First-principles data

SrAgSeF (P4/nmm), (100) surface, 4.2 Å film
functional: PBE
computed smallest direct gap: 1.061 eV

3C-carborundum
functional: r2SCAN+rVV10
volume: 10.3 Å³/atom
measured: volume = 10.35 Å³/atom (diffraction)

GeCrTe3, neutral tellurium on the chromium site in a sheet, supercell size: 30 atoms
functional: LDA
work function: 4.71 eV

Ga2AsSb (R3m), Sn substituting for Sb (site 2 of 2), 1 in 8
functional: PBEsol
remark: doubtful
substitution energy: 0.47 eV

β-Si3N4 (P63/m)
functional: HSE06
computed band gap: 5.78 eV
measured: Si3N4 (amorphous): band gap = 5.0 eV (298 K)

(001)-oriented PdNiSi2 surface (P21/m, monoclinic), film thickness 5.8 Å
functional: rev-vdW-DF2
remark: doubtful: it includes the strain energy of another functional's geometry
surface energy: 1.92 J/m2

Ge3Si (P63mc), P substituting for Ge (next to 4 Ge), 1 in 24
functional: WC
remark: doubtful: it includes the strain energy of another functional's geometry
substitution energy: 0.34 eV

β-indium(II) selenide
functional: rev-vdW-DF2
computed smallest direct gap: 0.271 eV
measured: band gap = 1.27 eV (300 K, optical absorption)

Ni6TlAlN2 (P4/mmm), Zn substituting for Ni (12-fold site), 8.33% Zn
functional: PBE
density of states within about 0.4 eV of the Fermi level: 0.561 states/eV per atom

YBiTe3 (R3m), sheet, 2 layers
functional: PBE+D3(BJ)
computed smallest direct gap: 0.213 eV

WMo3Se8 (P-6m2, hexagonal), neutral selenium-site vacancy (site 3 of 4), 36-atom supercell, referenced to the pure elements
functional: rev-vdW-DF2
formation energy: 2.97 eV

Rb4MoS4 (P-43m, cubic), neutral rubidium-site vacancy, supercell size: 36 atoms
functional: PBE
remark: doubtful: the moment doesn't fit the electron count, so bands are partly filled on this k-mesh
net spin moment of the cell: 5.768 μB
largest spin moment on one atom: 1.520 μB